We ran r2SCAN + spin-orbit coupling on zinc-blende gallium(III) antimonide (space group F4̄3m) (remark: The undoped crystal's own electrons and holes change the coefficient by 10 μV/K or more up to 10¹⁸ per cm³ at 600 K and up to 10¹⁹ at 900 K, and the second set's often at heavier doping and lower temperature too. Those values, of which some even have their sign reversed, hang on the gap, and on giving electrons and holes the same relaxation time. r2SCAN usually makes a gap too narrow. HSE06 gives these bands a gap of 0.66 eV) and found that its undoped Seebeck coefficient with scattering by density of states (300 K) is -471 μV/K, its undoped Seebeck coefficient with scattering by density of states (600 K) is -251 μV/K and its undoped Seebeck coefficient with scattering by density of states (900 K) is -182 μV/K.
When holes in neodymium dihydroxychloride (space group P2₁/m) is calculated with hybrid DFT (HSE06), the highest power factor over relaxation time (300 K) is 15 ×10¹⁰ W/(m K² s), the highest power factor over relaxation time (600 K) is 37 ×10¹⁰ W/(m K² s) and the highest power factor over relaxation time (900 K) is 50 ×10¹⁰ W/(m K² s).
We ran r2SCAN+U on Mn₆OF₁₁ (space group C2) and found that its mean phonon frequency (Mn) is 210 cm-1, its mean phonon frequency (O) is 329 cm-1 and its mean phonon frequency (F) is 257 cm-1.
We ran r2SCAN+U on MgNiPtO4 (space group Imma) and found that its calculated least direct gap is 1.27 eV and its calculated band gap with spin-orbit coupling is 1.29 eV.
We ran DFT (r2SCAN) on BiAlTeO₆ (space group P312) (remark: signs depend on the cell's orientation) and found that its piezoelectric stress coefficient (e14) is 0.08 C/m² and its piezoelectric stress coefficient (e22) is 0.04 C/m².
We ran DFT (r2SCAN) on YFe4Al8 (space group I4/mmm) and found that its rms displacement along one axis at 0 K (Y) is 0.037 Å, its rms displacement along one axis at 0 K (Fe) is 0.039 Å and its rms displacement along one axis at 0 K (Al) is 0.050 Å.
We ran DFT (r2SCAN) on Y₂VO₄(AsO₄) (space group I4̄m2) and found that its largest shear thickness coupling k2 is 0.5 %, its largest clamped film e31f is 0.20 C/m² and its largest harvesting figure is 0.44 GPa.
When indium sesquitelluride (space group Imm2) (at 300 K) is calculated with r2SCAN+rVV10, the lattice thermal conductivity within one 100 nm grain (a) is 2.3 W/(m K), the lattice thermal conductivity within one 100 nm grain (b) is 1.0 W/(m K) and the lattice thermal conductivity within one 100 nm grain (c) is 0.89 W/(m K).
When D022 TiAl3 (space group I4/mmm) (at 300 K) is calculated with DFT (r2SCAN), the median free path (heat carriers) is 39 nm, the median speed (heat carriers) is 3.8 km/s and the median lifetime (heat carriers) is 10 ps.
We ran r2SCAN + spin-orbit coupling on InSbTe3 (space group R3m) (remark: The undoped crystal's own electrons and holes change the coefficient by 10 μV/K or more up to 10¹⁹ per cm³ at 300 K, up to 10²⁰ at 600 K and up to 10²⁰ at 900 K, and the second set's often at heavier doping and lower temperature too. Those values, of which some even have their sign reversed, hang on the overlap, and on giving electrons and holes the same relaxation time. r2SCAN can close a real gap. HSE06 gives these bands a gap of 0.12 eV) and found that its undoped carriers of each sign (300 K) is 1.2e+19 per cm³, its undoped carriers of each sign (600 K) is 3.5e+19 per cm³ and its undoped carriers of each sign (900 K) is 7.8e+19 per cm³.
We ran r2SCAN+rVV10 on gypsum (CaSO₄·2H₂O) and found that its rms displacement along one axis at 298 K (Ca) is 0.101 Å, its rms displacement along one axis at 298 K (H) is 0.188 Å, its rms displacement along one axis at 298 K (S) is 0.093 Å and its rms displacement along one axis at 298 K (O) is 0.130 Å.
When KFeH₄P₄O₁₄ (space group P1̄) is calculated with r2SCAN+U+rVV10, the mean on site force constant (K) is 43 N/m, the mean on site force constant (Fe) is 280 N/m, the mean on site force constant (H) is 187 N/m, the mean on site force constant (P) is 1034 N/m and the mean on site force constant (O) is 404 N/m.
When OsAl2 (space group I4/mmm) is calculated with HSE06 + spin-orbit coupling, the undoped Seebeck coefficient (600 K) is 421 μV/K and the undoped Seebeck coefficient (900 K) is 286 μV/K.
When Cu₂HgSiSe₃S (space group Cm) is calculated with r2SCAN + spin-orbit coupling (remark: The undoped crystal's own electrons and holes change the coefficient by 10 μV/K or more up to 10¹⁹ per cm³ at 600 K and up to 10²⁰ at 900 K, and the second set's often at heavier doping and lower temperature too. Those values, of which some even have their sign reversed, hang on the gap, and on giving electrons and holes the same relaxation time. r2SCAN usually makes a gap too narrow. HSE06 gives these bands a gap of 1.05 eV), the undoped carriers of each sign (300 K) is 5.9e+15 per cm³, the undoped carriers of each sign (600 K) is 6.9e+17 per cm³ and the undoped carriers of each sign (900 K) is 5.2e+18 per cm³.
We ran DFT (r2SCAN) on Ca₃PtAl₃Ge₂ (space group P6̄2m) and found that its plasma energy is 3.3 eV, its root mean square Fermi speed is 0.54 ×10⁶ m/s, its states of both spins at Fermi level is 0.29 per eV per atom, its electron phonon coupling lambda is 0.28, its transport electron phonon coupling is 0.29 and its phonon energy below which half of the transport coupling lies is 23 meV.
We ran r2SCAN + spin-orbit coupling on electrons in Ag4ZrSe4 (space group I-42m) and found that its Seebeck coefficient at 600 K (doping 1e+18 per cm³) is -451 μV/K, its Seebeck coefficient at 600 K (doping 1e+19 per cm³) is -258 μV/K and its Seebeck coefficient at 600 K (doping 1e+20 per cm³) is -98 μV/K.
We ran DFT (r2SCAN) on AgMg₂GaS₄ (space group I4̄2m) and found that its highest phonon frequency is 410 cm-1, its highest longitudinal phonon frequency at gamma is 410 cm-1, its mean phonon frequency is 222 cm-1, its Debye temperature of the mean phonon frequency is 426 K, its widest phonon gap is 0 cm-1 and its zero point energy is 41.3 meV/atom.
We ran DFT (r2SCAN) on ZnIn₂SnO₆ (space group R3) (remark: signs depend on the cell's orientation) and found that its electrons' part of the Pockels coefficient (r13) is -0.18 pm/V, its electrons' part of the Pockels coefficient (r33) is 0.14 pm/V, its electrons' part of the Pockels coefficient (r11) is -0.39 pm/V, its electrons' part of the Pockels coefficient (r51) is -0.19 pm/V, its electrons' part of the Pockels coefficient (r22) is -0.11 pm/V and its electrons' part of the Pockels coefficient (r41) is 0.00 pm/V.
When CdGa₄Sb₄S (space group R3m) is calculated with r2SCAN+rVV10 and r2SCAN, the electron Frohlich coupling is 0.058, the electron polaron binding is 1.7 meV, the electron polaron mass is 0.054 m_e, the hole Frohlich coupling is 0.151, the hole polaron binding is 4.4 meV and the hole polaron mass is 0.40 m_e.
We ran hybrid DFT (HSE06) on α-sodium hexahydroaluminate and found that its electronic permittivity is 3.08, its refractive index is 1.75, its birefringence is 0.005, its reflectance below the gap is 0.075 and its electronic polarisability is 10.9 Å³ per formula unit.
We ran r2SCAN + spin-orbit coupling on In₄As₃P (space group Pmm2) (remark: The undoped crystal's own electrons and holes change the coefficient by 10 μV/K or more up to 10¹⁸ per cm³ at 600 K and up to 10¹⁹ at 900 K, and the second set's often at heavier doping and lower temperature too. Those values, of which some even have their sign reversed, hang on the gap, and on giving electrons and holes the same relaxation time. r2SCAN usually makes a gap too narrow. HSE06 gives these bands a gap of 0.59 eV) and found that its undoped carriers of each sign (300 K) is 5.1e+15 per cm³, its undoped carriers of each sign (600 K) is 2.7e+17 per cm³ and its undoped carriers of each sign (900 K) is 1.4e+18 per cm³.
When holes in Cs₂SiP₂ (space group Ibam) is calculated with r2SCAN + spin-orbit coupling, the highest power factor over relaxation time (300 K) is 4.9 ×10¹⁰ W/(m K² s), the highest power factor over relaxation time (600 K) is 14 ×10¹⁰ W/(m K² s) and the highest power factor over relaxation time (900 K) is 20 ×10¹⁰ W/(m K² s).
We ran DFT (r2SCAN) on MnScGaS4 (space group Pnma) (at 300 K) and found that its lattice thermal conductivity is 3.1 W/(m K), its isotopically pure lattice thermal conductivity is 3.1 W/(m K), its lattice thermal conductivity in 100 nm grains is 2.0 W/(m K), its lattice thermal diffusivity is 1.7 mm²/s, its isochoric heat capacity is 1.82 MJ/(m³ K) and its heat capacity weighted anharmonic linewidth percent of frequency is 2.6.
When AlB2-type magnesium diboride is calculated with DFT (r2SCAN), the superconducting temperature at other mu star (0.10) is 21 K and the superconducting temperature at other mu star (0.16) is 10 K.
We ran DFT (r2SCAN) on barium metasilicate (space group C2/c) (at 300 K) and found that its lattice thermal conductivity within one 100 nm grain (a) is 1.7 W/(m K), its lattice thermal conductivity within one 100 nm grain (b) is 1.6 W/(m K) and its lattice thermal conductivity within one 100 nm grain (c) is 1.9 W/(m K).
We ran DFT (r2SCAN) on Ca5ZnO6 (space group C2/m) and found that its mean on site force constant (Ca) is 162 N/m, its mean on site force constant (Zn) is 61 N/m and its mean on site force constant (O) is 125 N/m.
We ran DFT (r2SCAN) on Zn2SiO4 (space group I-42d) and found that its highest polar longitudinal frequency is 991 cm-1.
When technetium(IV) chloride (space group Pbca) (at 300 K) is calculated with r2SCAN+rVV10, the frequency below which heat is carried in 100 nm grains (50%) is 38 cm-1 and the frequency below which heat is carried in 100 nm grains (90%) is 138 cm-1.
When calcium pyroniobate (space group P1̄) is calculated with DFT (r2SCAN), the hole Frohlich coupling is 9.61 and the mean longitudinal polar phonon is 65 meV.
When holes in BaYCuS3 (space group Cmcm) is calculated with r2SCAN + spin-orbit coupling, the Seebeck coefficient at 300 K (doping 1e+18 per cm³) is 514 μV/K, the Seebeck coefficient at 300 K (doping 1e+19 per cm³) is 319 μV/K, the Seebeck coefficient at 300 K (doping 1e+20 per cm³) is 156 μV/K and the Seebeck coefficient at 300 K (doping 1e+21 per cm³) is 72 μV/K.
When InGaP2 (alloy, F-43m) is measured, the highest zone-centre phonon is 372 cm⁻¹ (infrared transmission). We ran DFT (r2SCAN) on CuAu-type InGaP₂ (remark: without LO-TO splitting) and found that its highest zone-center phonon is 345 cm⁻¹.
When MgW₂O₆ (space group Pmn2₁) is calculated with r2SCAN+U, the highest phonon frequency is 869 cm-1, the highest longitudinal phonon frequency at gamma is 869 cm-1, the mean phonon frequency is 369 cm-1, the Debye temperature of the mean phonon frequency is 709 K, the widest phonon gap is 73 cm-1 and the zero point energy is 68.7 meV/atom.